According to r2SCAN+rVV10, GdAgNa<sub>2</sub>Br<sub>6</sub> (space group C2) has an enthalpy of formation of -1.6 eV per atom.

According to G0W0 from r2SCAN (with r2SCAN's spin-orbit coupling added), InScS<sub>3</sub> (space group I4<sub>1</sub>/amd) has a theoretical direct bandgap E<sub>g</sub>,dir (G0W0 with SOC) of 2.84 eV and a theoretical G0W0+SOC direct–fundamental gap difference of 0.00 eV.

According to DFT-r2SCAN, ThTlF<sub>5</sub> (space group P2<sub>1</sub>/c) has a crystal density of 7.65 g/cm³, an energy relative to competing phases of -6 meV per atom and a cohesive energy of 5.52 eV per atom.

According to HSEsol, Cd<sub>8</sub>Mg<sub>15</sub>CaTe<sub>8</sub>Se<sub>16</sub> (space group P1) has an enthalpy of formation of -1.1 eV per atom.

At the r2SCANh level, Ti<sub>7</sub>Zn<sub>16</sub>GeO<sub>32</sub> (space group C2) shows a bandgap calculated with spin–orbit coupling (SOC) of 3.80 eV, a crystal density of 5.47 g/cm³ and an energy relative to competing phases of 9 meV per atom.

At the r2SCAN+rVV10 level, SnZrF<sub>6</sub> (space group P2/c) shows a bulk modulus B<sub>0</sub> of 50 GPa.

According to vdW-DF3-opt2, ErAsSe (space group Pnma) has an enthalpy of formation of -1.5 eV per atom.

According to optB86b-vdW, CdI2-type ZrTe<sub>2</sub> has an atomic volume of 30 Å³ per atom.

According to the study of a defect (r2SCAN, against HSE06's band edges, with one trapped carrier's self-interaction removed), interstitial Na in Ba2TiO4 (space group P21/c) has an energy of formation of the defect with the Fermi energy at the gap centre, in the growth limit that favours it of -0.18 eV and an interstitial E<sub>f</sub> at E<sub>F</sub> = E<sub>g</sub>/2 (elemental chemical potential) of -0.18 eV.

At the r2SCAN+U level, fingerite (V<sub>6</sub>Cu<sub>11</sub>O<sub>26</sub>) shows a theoretical minimum direct band gap of 1.86 eV.

According to r2SCAN+rVV10, the (001) surface of Ba4Pt (space group P2/m) has a surface energy per unit area of 0.3 J m-2.

At the DFT-HSE06 level, monoclinic WFeSr<sub>2</sub>O<sub>6</sub> shows a theoretical electronic band gap of 2.1 eV.

At the the study of doping limits (r2SCAN, against HSE06's band edges) level, CdTiO3 (space group Pna21) shows a p-type pinning energy relative to the VBM of 1.54 eV and an n-type pinning energy below the CBM of 0.63 eV.

At the DFT-HSE06 level, MnHgCl<sub>4</sub> (space group P2/m) shows a theoretical minimum direct band gap of 3.08 eV and a bandgap calculated with spin–orbit coupling (SOC) of 3.09 eV.

According to DFT-r2SCAN, Zn<sub>4</sub>Se<sub>3</sub>S (space group R3m) has an atomic volume of 22 Å³ per atom.

According to band alignment (HSE06, as a correction to r2SCAN+U+rVV10), the (010) surface of Sr2NiUO6 (space group P21/c) (remark: about 1.9 eV less on a face of like energy) has a hole barrier height Φ<sub>h</sub> from InP (HSE06, most stable facet) of 1.07 eV.

According to DFT (LDA), Cu<sub>3</sub>PtY<sub>4</sub> (space group Pmm2) has a net magnetization of 0.0 μB/atom.

According to GW (G0W0 from r2SCAN), CdAl4Sb4S (space group R3m) (start: r²SCAN) has a theoretical electronic band gap of 1.6 eV.

According to DFT-r2SCAN, YLuO<sub>3</sub> (space group P6<sub>3</sub>/mmc) has a crystal density of 7.08 g/cm³, an energy relative to competing phases of 75 meV per atom and a cohesive energy of 7.18 eV per atom.

According to the study of a defect (r2SCAN+rVV10, against HSE06's band edges), interstitial Cu (Cu<sub>i</sub>) in SbAs<sub>3</sub>Te<sub>6</sub> (space group P2<sub>1</sub>/m) has an energy of formation of the defect with the Fermi energy at the gap centre, in the growth limit that favours it of 0.23 eV and an interstitial E<sub>f</sub> at E<sub>F</sub> = E<sub>g</sub>/2 (elemental chemical potential) of 0.10 eV.

At the the study of adsorption in BEEF-vdW (on RPBE's structures) level, a (10-14) slab of TaZrC<sub>2</sub> (space group R-3m) shows a BEEF-vdW ensemble spread of the H* binding energy of 0.11 eV.

At the r2SCAN+rVV10 level, PtNb<sub>2</sub>Te<sub>6</sub> (space group C2/m) shows a crystal density of 7.94 g/cm³, an energy relative to competing phases of 28 meV per atom, a cohesive energy of 4.33 eV per atom and a D(E<sub>F</sub>) of 0.45 per eV per atom.

At the r2SCAN+rVV10 level, Cs4AuCl (space group P2/m) shows an atomic volume of 64 Å³ per atom.

At the DFT-r2SCAN level, InAsO<sub>3</sub> (space group Pnma) shows a bulk modulus B<sub>0</sub> of 125 GPa.

At the r2SCAN+rVV10 level, a (113) slab of Mg<sub>4</sub>Te<sub>3</sub>Se (space group P-4m2) shows a surface energy per unit area of 0.6 J m-2.

According to DFT-HSE06, olivine-type Cd<sub>2</sub>GeO<sub>4</sub> (space group Pnma) has an atomic volume of 14 Å³ per atom. Measurements on it find a volume of 13.54 Å³/atom (diffraction).

According to DFT-r2SCAN, a (011) slab of SnCu<sub>5</sub>La (space group Pnma) (remark: on (011), next to Cu and La) has a r²SCAN barrier height ΔE‡ for dissociating adsorbed H<sub>2</sub> of 0.18 eV, a kinetic barrier to dissociative adsorption of H<sub>2</sub> gas with the r2SCAN meta-GGA of 0.047 eV, a r2SCAN dissociative adsorption energy of H<sub>2</sub> (adjacent fragments) of -0.76 eV and an E<sub>TS</sub>(H<sub>2</sub> dissociation, r²SCAN) of 0.05 eV.

According to DFT-r2SCAN, RhBO3 (space group R-3c) has a bulk modulus B<sub>0</sub> of 231 GPa.

At the DFT-r2SCAN level, a (10-10) slab of GaBiO<sub>3</sub> (space group R3m) shows a surface energy per unit area of 0.9 J m-2.

At the DFT-r2SCAN level, a (021) slab of Al<sub>2</sub>Pd<sub>3</sub>Hf<sub>3</sub> (space group Cmcm) shows a surface energy per unit area of 1.8 J m-2.

According to DFT-r2SCAN, InRhEu (space group Pnma) has a crystal density of 9.08 g/cm³, an energy relative to competing phases of -28 meV per atom, a cohesive energy of 3.99 eV per atom and a D(E<sub>F</sub>) of 0.80 per eV per atom.

At the DFT-r2SCAN level, BiSb2Te3 (space group P-3m1) (elements: metals) shows a lowest antisite pair formation energy of -0.34 eV.